crystal  symmetry  system  theory  remark  result  measured
PbS2  I4/mcm  neutral V_Pb center, 24-atom host supercell, S-rich regime  RPBE  doubtful: it includes the strain energy of another functional's geometry  formation energy 0.47 eV  -
LaB12  Fm-3m  (001) surface, 11.4 Å film  PBE  -  density of states within about 0.2 eV of the Fermi level 0.218 states/eV per atom  -
PtNiGeSi(010)  P21/m  7.2 Å slab  MACE-MPA-0 (machine-learned potential)  -  surface energy 1.32 J/m2  -
Si2GeP3  -  ultrathin sheet  PBEsol+D3  -  energy of mixing from GeP and SiP as such sheets 2.707 meV/atom  -
YScInN3  P3m1  neutral H_i center, vs. pure elements, 24 atoms/cell  r2SCAN  -  formation energy 1.40 eV  -
double perovskite Ba2CoWO6  -  -  PBEsol  -  lattice constant a 8.021 Å  a = 8.108 Å (diffraction)
MgTiO3  C2/m  (001) surface, 12.7 Å film  r2SCAN  -  electron affinity 3.48 eV  -
Pd6GeSi2  P-62m  -  PBEsol  -  volume 14.2 Å³/atom  -